Crystal	Space group	System	experiment	Functional	Remark	Result
monoclinic GdGa2AlO6	Cm, #8	-	-	PBEsol	doubtful	hole mass (harmonic mean over directions) 2.268 m_e
rhombohedral CaPdF6	R-3, #148	-	-	PW91	-	computed smallest direct gap 2.083 eV
trigonal CdZnSSe	P3m1, #156	-	Cd0.5Zn0.5S0.5Se0.5 (wurtzite, P63mc): band gap 2.45 eV (film, 300 K, optical transmission)	HSE06@PBE	-	computed band gap 1.41 eV
monoclinic ordered Nb0.5Ta0.5Al3	C2/m, #12	-1% biaxial strain parallel to (001)	-	r2SCAN+rVV10	-	density of states within about 0.2 eV of the Fermi level 0.119 states/eV per atom